* rhombohedral Cu$_3$Pt$_4$ (R3, no. 146), under uniaxial strain of -0.5% in the [1$\bar{1}$00] direction: GGA-PBEsol volume 13.5 Å³ per atom
* LiAuZn2Ge (I4mm): GGA-PBEsol volume 17.0 Å³ per atom
* tetragonal CoIrZrMg (P4/nmm, no. 129): MACE-MPA-0 (machine-learned potential) volume 16.2 Å³ per atom
* orthorhombic Ga$_5$AlCu$_2$Ce$_2$ (Amm2, no. 38): GGA-PBEsol volume 17.9 Å³ per atom
* Lu2ZnSi (P4/mmm): GGA-PBEsol volume 19.5 Å³ per atom
* orthorhombic C$_4$H$_5$NO$_3$ (P2$_1$2$_1$2$_1$, no. 19): r2SCAN+rVV10 volume 8.9 Å³ per atom; vs expt.: volume 9.60 Å³/atom (295 K, diffraction)
* trigonal Ga$_2$Au$_3$PdCa$_2$ (P3m1, no. 156): MACE-MPA-0 (machine-learned potential) volume 20.8 Å³ per atom
* triclinic Sn$_3$Mg$_4$GeAs$_8$ (P1, no. 1): r2SCAN meta-GGA volume 26.9 Å³ per atom
* TiNb3Co7Cu (R3m): GGA-PBEsol volume 12.3 Å³ per atom
* tetragonal SiSn (P4$_1$22, no. 91): r2SCAN meta-GGA volume 27.0 Å³ per atom
* monoclinic CoGdC$_2$ (Cc, no. 9): SevenNet-l3i5 (machine-learned potential) volume 12.4 Å³ per atom
* orthorhombic Cd$_3$MgSeTe$_3$ (Amm2, no. 38): WC volume 32.7 Å³ per atom